{"formula": "triclinic Mn3Fe6Co2Ni4", "sg": "No. 2", "xc": "PET-OMat-S (machine-learned potential)", "Voigt–Reuss–Hill shear modulus [GPa]": 91.05, "Hill-averaged Young's modulus [GPa]": 204.2, "frequency of the highest optical mode at Γ in the computed cell [1/cm]": 281.5, "formation energy referenced to the R-3m phases of MnFe2Co2 and MnFe2Ni2 [meV per atom]": -0.771, "isotropic Poisson ratio (VRH)": 0.121, "isotropic aggregate V_P [km/s]": 4.921}
{"formula": "rhombohedral U2S3OCl4", "sg": "No. 160", "xc": "MACE-MPA-0+D3(BJ) (machine-learned potential)", "Voigt–Reuss–Hill shear modulus [GPa]": 12.79, "Hill-averaged Young's modulus [GPa]": 31.89, "frequency of the highest optical mode at Γ in the computed cell [1/cm]": 932.2, "isotropic Poisson ratio (VRH)": 0.247}
{"formula": "cubic Rb2ReI6", "sg": "No. 225", "xc": "SevenNet-l3i5+D3(BJ) (machine-learned potential)", "remark": "not the ground state", "Voigt–Reuss–Hill shear modulus [GPa]": 5.31, "Hill-averaged Young's modulus [GPa]": 14.12, "elastic constant C11 [GPa]": 17.94, "elastic constant C12 [GPa]": 11.86, "elastic constant C44 [GPa]": 7.71, "isotropic Poisson ratio (VRH)": 0.331}
{"formula": "monoclinic Mg2CdHgSe4", "sg": "No. 8", "xc": "PET-OMat-S (machine-learned potential)", "Voigt–Reuss–Hill shear modulus [GPa]": 15.30, "Hill-averaged Young's modulus [GPa]": 41.12, "isotropic Poisson ratio (VRH)": 0.344, "isotropic aggregate V_P [km/s]": 3.611, "transverse elastic wave velocity in the polycrystal [km/s]": 1.763, "Debye temperature from elastic constants [K]": 192.9}
{"formula": "tetragonal K2TeBr4", "sg": "No. 139", "xc": "HSE06", "Voigt–Reuss–Hill shear modulus [GPa]": 4.73, "Hill-averaged Young's modulus [GPa]": 12.15, "elastic constant C11 [GPa]": 24.09, "elastic constant C12 [GPa]": 4.76, "elastic constant C13 [GPa]": 3.20, "elastic constant C33 [GPa]": 16.21}
{"formula": "tetragonal TaW2Mo2Si10", "sg": "No. 139", "xc": "SevenNet-0 (machine-learned potential)", "Voigt–Reuss–Hill shear modulus [GPa]": 64.72, "Hill-averaged Young's modulus [GPa]": 175.5, "elastic constant C11 [GPa]": 267.8, "elastic constant C12 [GPa]": 157.5, "elastic constant C13 [GPa]": 145.3, "elastic constant C33 [GPa]": 420.4}
{"formula": "orthorhombic Sc4BiTe3", "sg": "No. 65", "xc": "PET-MAD-S 1.6 (machine-learned potential)", "Voigt–Reuss–Hill shear modulus [GPa]": 31.73, "Hill-averaged Young's modulus [GPa]": 81.34, "isotropic Poisson ratio (VRH)": 0.282, "isotropic aggregate V_P [km/s]": 4.108, "transverse elastic wave velocity in the polycrystal [km/s]": 2.265, "Debye temperature from elastic constants [K]": 254.0}
{"formula": "monoclinic PtAgO2", "sg": "No. 10", "xc": "PBEsol", "Voigt–Reuss–Hill shear modulus [GPa]": 35.99, "Hill-averaged Young's modulus [GPa]": 99.63, "isotropic Poisson ratio (VRH)": 0.384, "isotropic aggregate V_P [km/s]": 4.289, "transverse elastic wave velocity in the polycrystal [km/s]": 1.859, "Debye temperature from elastic constants [K]": 263.5}
{"formula": "triclinic Ag2PdCoF6", "sg": "No. 2", "xc": "r2SCAN", "Voigt–Reuss–Hill shear modulus [GPa]": 16.32, "Hill-averaged Young's modulus [GPa]": 45.00, "largest on-site spin moment [μ_B]": 2.690, "isotropic Poisson ratio (VRH)": 0.379, "isotropic aggregate V_P [km/s]": 3.653, "transverse elastic wave velocity in the polycrystal [km/s]": 1.613}
{"formula": "cubic Nb12Cu3Pb", "sg": "No. 202", "xc": "PET-MAD-S 1.6 (machine-learned potential)", "Voigt–Reuss–Hill shear modulus [GPa]": 32.45, "Hill-averaged Young's modulus [GPa]": 90.18, "frequency of the highest optical mode at Γ in the computed cell [1/cm]": 236.6, "formation energy referenced to the Pm-3n phases of Nb3Cu and Nb3Pb [meV per atom]": 23.36, "isotropic Poisson ratio (VRH)": 0.390, "isotropic aggregate V_P [km/s]": 4.462}
{"formula": "monoclinic In4Ga2PAs5", "sg": "No. 6", "xc": "PBEsol", "Voigt–Reuss–Hill shear modulus [GPa]": 30.93, "Hill-averaged Young's modulus [GPa]": 79.31, "isotropic Poisson ratio (VRH)": 0.282, "calculated Vickers hardness (empirical relation) [GPa]": 4.670}
{"formula": "triclinic FrAgSnCl5F", "sg": "No. 1", "xc": "r2SCAN", "Voigt–Reuss–Hill shear modulus [GPa]": 4.50, "Hill-averaged Young's modulus [GPa]": 12.01, "formation energy referenced to the P312 phases of FrAgSnF6 and FrAgSnCl6 [meV per atom]": -18.58, "isotropic Poisson ratio (VRH)": 0.334, "isotropic aggregate V_P [km/s]": 2.190, "transverse elastic wave velocity in the polycrystal [km/s]": 1.093}
{"formula": "rhombohedral MgHfO3", "sg": "No. 148", "xc": "SevenNet-0 (machine-learned potential)", "Voigt–Reuss–Hill shear modulus [GPa]": 68.42, "Hill-averaged Young's modulus [GPa]": 177.5, "elastic constant C11 [GPa]": 263.3, "elastic constant C12 [GPa]": 121.1, "elastic constant C13 [GPa]": 87.06, "elastic constant C33 [GPa]": 211.6}
{"formula": "orthorhombic RbKMg2BiSb", "sg": "No. 44", "xc": "PBEsol", "Voigt–Reuss–Hill shear modulus [GPa]": 13.26, "Hill-averaged Young's modulus [GPa]": 33.00, "frequency of the highest optical mode at Γ in the computed cell [1/cm]": 258.0, "formation energy referenced to the P4mm phases of RbKMg2Bi2 and RbKMg2Sb2 [meV per atom]": 1.357, "isotropic Poisson ratio (VRH)": 0.244, "isotropic aggregate V_P [km/s]": 3.057}
{"formula": "MnCo2Sn", "sg": "P4/mmm", "xc": "MACE-MPA-0 (machine-learned potential)", "Voigt–Reuss–Hill shear modulus [GPa]": 81.91, "Hill-averaged Young's modulus [GPa]": 213.2, "elastic constant C11 [GPa]": 294.7, "elastic constant C12 [GPa]": 81.27, "elastic constant C13 [GPa]": 154.9, "elastic constant C33 [GPa]": 243.7}
{"formula": "monoclinic ordered Zn0.5Cd0.5Se2", "sg": "No. 14", "xc": "MACE-MPA-0 (machine-learned potential)", "Voigt–Reuss–Hill shear modulus [GPa]": 19.38, "Hill-averaged Young's modulus [GPa]": 51.80, "frequency of the highest optical mode at Γ in the computed cell [1/cm]": 249.3, "formation energy referenced to the Pa-3 phases of CdSe2 and ZnSe2 [meV per atom]": 5.563, "isotropic Poisson ratio (VRH)": 0.337, "isotropic aggregate V_P [km/s]": 3.701}
{"formula": "cubic ordered Na0.625Li0.375", "sg": "No. 229", "xc": "PET-OMat-S (machine-learned potential)", "Voigt–Reuss–Hill shear modulus [GPa]": 3.44, "Hill-averaged Young's modulus [GPa]": 9.18, "elastic constant C11 [GPa]": 10.47, "elastic constant C12 [GPa]": 8.55, "elastic constant C44 [GPa]": 7.48, "frequency of the highest optical mode at Γ in the computed cell [1/cm]": 196.4}
{"formula": "monoclinic TaNb10", "sg": "No. 12", "xc": "PET-MAD-S 1.6 (machine-learned potential)", "Voigt–Reuss–Hill shear modulus [GPa]": 13.31, "Hill-averaged Young's modulus [GPa]": 38.37, "isotropic Poisson ratio (VRH)": 0.441, "isotropic aggregate V_P [km/s]": 3.709, "transverse elastic wave velocity in the polycrystal [km/s]": 1.204, "Debye temperature from elastic constants [K]": 155.0}
{"formula": "t-HfO2", "xc": "PBEsol", "Voigt–Reuss–Hill shear modulus [GPa]": 77.75, "Hill-averaged Young's modulus [GPa]": 207.3, "elastic constant C11 [GPa]": 401.6, "elastic constant C12 [GPa]": 244.9, "elastic constant C13 [GPa]": 70.56, "elastic constant C33 [GPa]": 339.1, "measured": "HfO2 (P21/c): shear modulus = 109.2 GPa (powder, sonic resonance at room temperature), Young's modulus = 283.6 GPa (powder, sonic resonance at room temperature)"}
{"formula": "cubic Sc2PdAg", "sg": "No. 225", "xc": "PET-OMAD-S (machine-learned potential)", "Voigt–Reuss–Hill shear modulus [GPa]": 34.79, "Hill-averaged Young's modulus [GPa]": 93.62, "elastic constant C11 [GPa]": 130.3, "elastic constant C12 [GPa]": 86.45, "elastic constant C44 [GPa]": 47.43, "isotropic Poisson ratio (VRH)": 0.346}
{"formula": "Na3LiCu2As2", "sg": "Pm", "xc": "PET-MAD-S 1.6 (machine-learned potential)", "Voigt–Reuss–Hill shear modulus [GPa]": 17.78, "Hill-averaged Young's modulus [GPa]": 45.03, "frequency of the highest optical mode at Γ in the computed cell [1/cm]": 295.9, "formation energy referenced to the Cmcm phases of Na2CuAs and Li2CuAs [meV per atom]": 18.79, "isotropic Poisson ratio (VRH)": 0.266, "isotropic aggregate V_P [km/s]": 3.860}
{"formula": "tetragonal Sc2SbTe", "sg": "No. 123", "xc": "PET-OMAD-S (machine-learned potential)", "Voigt–Reuss–Hill shear modulus [GPa]": 38.91, "Hill-averaged Young's modulus [GPa]": 98.55, "elastic constant C11 [GPa]": 116.6, "elastic constant C12 [GPa]": 76.33, "elastic constant C13 [GPa]": 16.21, "elastic constant C33 [GPa]": 182.2}
{"formula": "rhombohedral FeCo2Ni4", "sg": "No. 160", "xc": "MACE-MPA-0 (machine-learned potential)", "Voigt–Reuss–Hill shear modulus [GPa]": 94.14, "Hill-averaged Young's modulus [GPa]": 243.7, "elastic constant C11 [GPa]": 347.3, "elastic constant C12 [GPa]": 134.0, "elastic constant C13 [GPa]": 108.2, "elastic constant C33 [GPa]": 382.1}
{"formula": "orthorhombic IrNi6CuAg4", "sg": "No. 44", "xc": "PET-OMat-S (machine-learned potential)", "Voigt–Reuss–Hill shear modulus [GPa]": 52.20, "Hill-averaged Young's modulus [GPa]": 140.5, "frequency of the highest optical mode at Γ in the computed cell [1/cm]": 238.4, "formation energy referenced to the Immm phases of IrNi6Cu5 and IrNi6Ag5 [meV per atom]": 25.68, "isotropic Poisson ratio (VRH)": 0.345, "isotropic aggregate V_P [km/s]": 4.544}
{"formula": "hexagonal Mn5Si", "sg": "No. 189", "xc": "PET-OMat-S (machine-learned potential)", "Voigt–Reuss–Hill shear modulus [GPa]": 63.14, "Hill-averaged Young's modulus [GPa]": 164.7, "elastic constant C11 [GPa]": 242.4, "elastic constant C12 [GPa]": 156.2, "elastic constant C13 [GPa]": 41.41, "elastic constant C33 [GPa]": 302.9}
{"formula": "PtNi3", "sg": "R-3m", "xc": "MACE-MPA-0 (machine-learned potential)", "Voigt–Reuss–Hill shear modulus [GPa]": 92.87, "Hill-averaged Young's modulus [GPa]": 243.2, "elastic constant C11 [GPa]": 292.3, "elastic constant C12 [GPa]": 172.9, "elastic constant C44 [GPa]": 124.9, "isotropic Poisson ratio (VRH)": 0.309}
{"formula": "Zr4FeAg", "sg": "P4/mcc", "xc": "PET-OMat-S (machine-learned potential)", "Voigt–Reuss–Hill shear modulus [GPa]": 25.25, "Hill-averaged Young's modulus [GPa]": 69.71, "elastic constant C11 [GPa]": 126.5, "elastic constant C12 [GPa]": 96.87, "elastic constant C13 [GPa]": 65.95, "elastic constant C33 [GPa]": 164.2}
{"formula": "orthorhombic Zn2Cd2STe3", "sg": "No. 35", "xc": "PET-OMat-S (machine-learned potential)", "Voigt–Reuss–Hill shear modulus [GPa]": 17.66, "Hill-averaged Young's modulus [GPa]": 46.49, "frequency of the highest optical mode at Γ in the computed cell [1/cm]": 232.2, "formation energy referenced to the P-43m phases of Cd4STe3 and Zn4STe3 [meV per atom]": 9.981, "isotropic Poisson ratio (VRH)": 0.316, "isotropic aggregate V_P [km/s]": 3.522}
{"formula": "Sc6RuP2", "sg": "P-62m", "xc": "MACE-MPA-0 (machine-learned potential)", "Voigt–Reuss–Hill shear modulus [GPa]": 43.54, "Hill-averaged Young's modulus [GPa]": 113.0, "elastic constant C11 [GPa]": 145.6, "elastic constant C12 [GPa]": 75.14, "elastic constant C13 [GPa]": 69.49, "elastic constant C33 [GPa]": 120.5}
{"formula": "Ta2CrMn3", "sg": "R-3m", "xc": "SevenNet-l3i5 (machine-learned potential)", "Voigt–Reuss–Hill shear modulus [GPa]": 56.79, "Hill-averaged Young's modulus [GPa]": 156.3, "elastic constant C11 [GPa]": 290.3, "elastic constant C12 [GPa]": 183.3, "elastic constant C13 [GPa]": 157.8, "elastic constant C33 [GPa]": 315.7}
{"formula": "tetragonal KCo2Se2", "sg": "No. 139", "xc": "MACE-MPA-0 (machine-learned potential)", "Voigt–Reuss–Hill shear modulus [GPa]": 18.31, "Hill-averaged Young's modulus [GPa]": 47.22, "elastic constant C11 [GPa]": 73.74, "elastic constant C12 [GPa]": 28.37, "elastic constant C13 [GPa]": 21.88, "elastic constant C33 [GPa]": 51.31}
{"formula": "cubic SnO2", "sg": "No. 227", "xc": "r2SCAN", "Voigt–Reuss–Hill shear modulus [GPa]": 59.24, "Hill-averaged Young's modulus [GPa]": 147.5, "elastic constant C11 [GPa]": 149.5, "elastic constant C12 [GPa]": 69.74, "elastic constant C44 [GPa]": 77.24, "isotropic Poisson ratio (VRH)": 0.245, "measured": "SnO2 (P42/mnm): Young's modulus = 230 GPa (typical, dense ceramic); SnO2 (rutile, P42/mnm): shear modulus = 101.8 GPa, Poisson's ratio = 0.294 (298 K, Hill average from single-crystal constants, ultrasonic pulse)"}